First-principles data

According to SevenNet-l3i5 (machine-learned potential), tetragonal CuSnSb₂ (#122) (+0.75% equibiaxial strain in (001)) has an average volume per atom of 30.0 Å^3/atom.
According to r2SCANh, zircon-type ScVO₄ (#141) (-3.6% uniaxial deformation along [001], cell otherwise fixed) has an E_onset (α = 10 μm⁻¹) of 4.943 eV, a reflectance (589 nm) of 14.56 %, an index of refraction at 589 nm of 2.234, an absorption index k at 589 nm of 0.000, an index of refraction at 193 nm of 2.473 and an absorption index k at 193 nm of 0.983.
At the PBEsol level, rhombohedral AgSmS₂ (#166) shows a longitudinal sound velocity v_l (polycrystalline) of 3.820 km/s, a v_t (polycrystal) of 1.635 km/s and a Debye characteristic temperature from elastic data of 201.0 K.
According to HSE06, trigonal Ta₂MoSe₄Te₂ (#156) (remark: doubtful: it includes the strain energy of another functional's geometry) has a formation energy per atom of -0.73 eV/atom.
At the r2SCAN level, rhombohedral SbTlF₆ (#148) (remark: doubtful) shows a m_h* (harmonic average over directions) of 8.125 m₀.
According to vdW-DF, tetragonal Ca₃Hf₂S₇ (#139) (remark: doubtful: it includes the strain energy of another functional's geometry) has a formation energy per atom of -1.96 eV/atom.
According to PBEsol, rhombohedral Rb₂KCu₃As₂ (#166) has an average volume per atom of 25.7 Å^3/atom.
According to PBEsol, SnC (P-4m2) has an average volume per atom of 16.8 Å^3/atom.
At the GW (G₀W₀@r2SCAN) level, C7H7NO3S (P-1) (at 2 GPa) shows a calculated direct gap E_g,dir of 4.166 eV.
At the r2SCAN level, trigonal AgNa₂Cl₃ (#164) shows an effective mass of electrons of 0.42 m₀.
According to PET-OMat-S (machine-learned potential), tetragonal Mo₄Fe (#87) has a c44 of 82.50 GPa, a Voigt-Reuss-Hill Poisson ratio ν_VRH of 0.324, a longitudinal sound velocity v_l (polycrystalline) of 5.806 km/s, a v_t (polycrystal) of 2.964 km/s and a Debye characteristic temperature from elastic data of 400.7 K.
At the r2SCAN+D3(BJ) level, monoclinic C₂₆H₁₀F₄S₄ (#14) (under 1.5 GPa pressure) (remark: without LO-TO splitting) shows a highest-frequency Γ mode without LO–TO splitting of 3256 cm-1.
At the BEEF-vdW level, trigonal SnBr₂ (#164) (at the lattice parameters of GeBr₂) shows a calculated VBM–CBM gap of 2.19 eV. Experimentally, unstrained SnBr2 (Pnma) has a band gap of 3.5 eV (single crystal, 300 K, optical absorption).
At the PBEsol level, Co4Pd4PtRu4 (I4/m) shows a net magnetic moment μ of 0.53 μB/atom.
At the WC level, B2 TiRu (#221) (-1% uniaxial deformation along [111]) shows an average volume per atom of 14.2 Å^3/atom. In experiments on unstrained TiRu (Pm-3m), the volume is 14.47 Å³/atom (diffraction).
According to PET-OMat-S (machine-learned potential), IrCuAl2 (Cmme) has an average volume per atom of 13.6 Å^3/atom.
According to HSE06, Si2H7NS (Cc) (+0.75% biaxial strain in the (001) plane) (remark: doubtful) has a m_h* (harmonic average over directions) of 1.736 m₀.
According to PBEsol, rhombohedral SrCaIrRh₃ (#160) (+1% equibiaxial strain in (11-20)) has an electronic density of states near the Fermi level (within about 0.2 eV) of 1.086 states/eV per atom, a ΔE vs. the undeformed cell of 2.649 meV/atom and an avg. in-plane stress (+ = tension) of 2.282 GPa.
At the r2SCAN level, trigonal ZrTiNi₂Au₂Al₂ (#156) shows an average volume per atom of 15.8 Å^3/atom.
At the r2SCAN level, orthorhombic WCoGe (#62) shows a density of 13.21 g/cm^3, an average nearest-neighbor distance ⟨d_NN⟩ of 2.396 Å, a lattice parameter a of 6.185 Å, a lattice constant b of 3.626 Å, a c-axis length of 7.071 Å and a mean bond length between the W site and its 11 nearest neighbours of 2.740 Å.
According to SevenNet-l3i5 (machine-learned potential), monoclinic NaBi₂NbSe₆ (#12) has a formation energy per atom of -0.56 eV/atom.
According to LAK, tetragonal In₂B₃N₅ (#119) (under 2 GPa pressure) (remark: doubtful) has a m_h* (harmonic average over directions) of 0.572 m₀.
According to HSE06@PBE, rhombohedral Ge₂STe (#160) has a calculated direct gap E_g,dir of 0.511 eV.
According to PBEsol, tetragonal Li₂MnCl₄ (#121) has a lattice parameter a of 5.536 Å, a c-axis length of 10.67 Å, a density of 2.139 g/cm^3, an average nearest-neighbor distance ⟨d_NN⟩ of 2.339 Å, a shortest bond length from Li to its first coordination sphere of 2.363 Å and a longest Li bond length in the first coordination shell of 2.363 Å.
According to EAM (force field), tetragonal Fe₄Al₃ (#139) (remark: doubtful: it relaxed to a cell whose proportions differ from the given one's by over 8%) has a Hill-averaged shear modulus G_H of 41.69 GPa, a Hill Young's modulus E_H of 109.9 GPa, a c11 of 182.1 GPa, a c12 of 103.4 GPa, a c13 of 91.19 GPa and a c33 of 88.07 GPa.
At the PBEsol level, orthorhombic Mn₅Co₆Si (#71) shows a formation energy per atom of -0.12 eV/atom.
According to r2SCAN, rhombohedral Re₃PtS₄Te₄ (#160) has an average volume per atom of 23.4 Å^3/atom.
According to PBEsol, triclinic Ag₃AuHg₂O₈ (#2) (-1% uniaxial deformation along [100]) has an effective mass of electrons of 1.20 m₀.
At the PBEsol level, orthorhombic LiHfNO (#59) shows a formation energy per atom of -2.31 eV/atom.
According to r2SCAN+D3(BJ), monoclinic C₇H₄Cl₂O (#4) (-3% equibiaxial strain in (001)) has a ΔE vs. the undeformed cell of 0.971 meV/atom and an avg. in-plane stress (+ = tension) of -0.464 GPa.
According to LDA, trigonal NiS₂ (#164) (remark: doubtful: it relaxed to a cell whose proportions differ from the given one's by over 8%) has a Hill-averaged shear modulus G_H of 45.18 GPa, a Hill Young's modulus E_H of 116.5 GPa, a c11 of 227.7 GPa, a c12 of 80.68 GPa, a c13 of 45.66 GPa and a c33 of 104.7 GPa.
At the PBEsol level, tetragonal ScNb₄Fe₅ (#123) (-1.2% uniaxial deformation along [100]) shows an average volume per atom of 13.9 Å^3/atom.